Computed values

1. trigonal GaAl2P3 (space group No. 156), -0.8% biaxial strain in the (0001) plane: PBE0@PBE computed Eg 2.78 eV
2. tetragonal InAlP2 (space group No. 115), -3% uniaxial strain along [001], other dimensions held: MACE-MPA-0 (machine-learned potential) min. optical phonon freq. at Γ (imag. as negative) 104.6 cm-1
3. orthorhombic HfZrAl (space group No. 46): DFT-LDA enthalpy of formation -0.28 eV atom⁻¹
4. boehmite (HAlO2) (space group No. 36): PBE+D3(BJ) V/N 8.0 Å³ per atom [lab value: volume 8.16 Å³/atom (diffraction)]
5. monoclinic GaAl3As3Sb (space group No. 8): DFT-LDA shortest As–X distance (X in the first shell) 2.420 Å, distance from As to its farthest first-shell neighbor 2.478 Å
6. orthorhombic Ru2Co (space group No. 69): PET-OMat-S (machine-learned potential) enthalpy of formation 0.45 eV atom⁻¹
7. rhombohedral In4C2Ge (space group No. 160): DFT-LDA electronic density of states near the Fermi level (within about 0.2 eV) 0.309 states/eV per atom
8. cubic CuAg2Sn (space group No. 225), on the lattice of LiAg2Sn: GGA-PBE electronic density of states near the Fermi level (within about 0.2 eV) 0.234 states/eV per atom, Fermi-surface average of vF 11.22 10⁵ m/s, isotropically averaged Drude plasma energy 6.417 eV, product of resistivity and electron mean free path, averaged over directions 13.63 10⁻¹⁶ Ω m²